Computed values

B2PSb [P3m1] was studied in DFT-PBE, where its computed band gap equals 0.39 eV. SrN2 [I4/mmm] was studied in DFT (LDA), where its computed band gap equals 0.00 eV. Within GW (G0W0@PBE), GaAlO3 [R-3] is found to have a computed band gap of 6.73 eV. When GaAlO3 (alloy, R-3c) is measured, the band gap is 6.45 eV (film, XPS energy-loss onset). The (010) surface plane of Ta2W2Mo [Cm] (9.0 Å film) was studied in r²SCAN+rVV10, where its computed band gap equals 0.00 eV. The (11-20) surface plane of Al2GaAs3 [P3m1] (4.0 Å film) was studied in DFT-PBEsol, where its computed band gap equals 1.74 eV. A 2D sheet of ZrMoSe4 [Cm] (2 layers) was studied in DFT-PBE, where its computed band gap equals 0.00 eV. Within DFT-PBEsol, wurtzite CdSe [P63mc] is found to have a computed band gap of 0.54 eV. In experiments on it, the band gap is 1.7 eV (300 K). Within DFT (LDA), BeZn3S3Se [R3m] is found to have a computed band gap of 2.05 eV.